DFT results

Task: estimate the learned potential, on a structure that it relaxed and DFT didn't result for the (13-1) surface plane of monoclinic VNi4Ge in C2/m (slab: large).
Answer: ΔE_S* (MLFF energy and relaxation, not DFT-relaxed) -2.22 eV

Q: What does r²SCAN give for weberite-type La3NbO7 in Pnma?
A: The formation enthalpy is -3.58 eV per atom.

Q: What does r²SCAN give for rhombohedral K2PtIn in R3m?
A: The V/N is 41.9 A^3/atom.

Task: estimate the G0W0 from r2SCAN (with r2SCAN's spin-orbit coupling added) result for monoclinic InGa2AlO6 in C2/c.
Answer: calculated direct bandgap E_g,dir (G0W0 with SOC) 4.63 eV and calculated offset of the smallest direct gap above the band gap in G0W0 with SOC 0.05 eV

As measured, CdSe0.8Te0.2 (alloy, P63mc) has a band gap of 1.56 eV (film, optical absorption).
Q: What does r2SCAN+rVV10 give for trigonal Cd5TeSe4 in P3m1?
A: The calculated minimum direct band gap is 0.42 eV.

Task: estimate the r²SCAN result for rhombohedral RbW2O6 in R3m.
Answer: formation enthalpy -2.32 eV per atom

Q: What does the study of doping limits (r2SCAN, against HSE06's band edges) give for hexagonal Ca3GaN3 in P63/m?
A: The n-type Fermi-level limit below E_C is -1.15 eV and the p-type doping limit relative to the valence band maximum is 0.85 eV.

Q: What does r²SCAN give for the (01-11) surface of ErPd3Zn2 in P-3m1?
A: The surface energy is 1.33 J m⁻².

Q: What does r2SCAN+rVV10 give for orthorhombic Dy3ZrN4 in Cmmm?
A: The V/N is 13.7 A^3/atom.

Task: estimate the r²SCAN result for MnBe7Sn8Sb16 in I-4.
Answer: total magnetic moment per atom 0.00 Bohr magnetons per atom

Q: What does the study of a defect (r2SCAN, against HSE06's band edges) give for interstitial H in Cd2Ta2O7 in Fd-3m?
A: The defect formation energy E_f (E_F at midgap, most favorable chemical potentials) is -0.44 eV.

Q: What does r²SCAN give for cubic YNb31N32 in Pm-3m?
A: The total magnetic moment per atom is 0.00 Bohr magnetons per atom.

Task: estimate the r²SCAN result for the (111) surface plane of orthorhombic Ti2VO4 in Fdd2.
Answer: surface energy 1.42 J m⁻²

Task: estimate the r2SCAN+rVV10 result for trigonal Pb5Bi2Se8 in P-3m1.
Answer: modulus of rigidity 25 GPa and Young's modulus 63 GPa

Q: What does r2SCAN+rVV10 give for monoclinic Ag5Hg4P8Cl5 in C2/m?
A: The modulus of rigidity is 21 GPa and the Young's modulus is 56 GPa.

Task: estimate the r²SCAN result for rhombohedral Ni3Ge2 in R-3m.
Answer: modulus of rigidity 74 GPa and Young's modulus 192 GPa

Q: What does r²SCAN give for the (111) surface plane of orthorhombic Pd4Te in Fdd2?
A: The surface energy is 1.04 J m⁻².

Q: What does r²SCAN give for Fe5Ga2Si in P4/mmm?
A: The total magnetic moment per atom is 0.00 Bohr magnetons per atom.

Task: estimate the r²SCAN result for the (001) surface plane of tetragonal Sc2TiN3 in I4/mmm (remark: on (001), N next to Sc, H to N).
Answer: r2SCAN final-state (FS) energy of NH3 split into neighbouring adsorbates 0.01 eV

Q: What does r²SCAN give for tetragonal Nb4MoSn2Si in I4/mcm?
A: The calculated bandgap is 0.00 eV.

Task: estimate the r2SCAN, against HSE06's band edges result for a Zn_{Al} center in monoclinic Ag2Al2SeS3 in C2.
Answer: donor CTL below the CB minimum 2.63 eV, acceptor CTL w.r.t. VBM 0.28 eV and depth ΔE of the deepest defect level from the closer of E_c and E_v 0.28 eV

Task: estimate the r2SCAN+rVV10 result for a Co_{i} center in tetragonal Hg2Cd2ZnTe5 in I-4m2.
Answer: relaxation volume of one Co interstitial 10.2 Å³ and difference in total cell magnetic moment (with minus without one interstitial Co atom) 1.12 μ_B

Task: estimate the r2SCAN+rVV10 result for the (33-2) surface of Nb3Mo7 in C2/m.
Answer: WF 4.02 eV

Task: estimate the r²SCAN result for the (001) surface plane of monoclinic Hf4C3 in C2/m.
Answer: adsorption energy of intact H2O (r²SCAN) -1.08 eV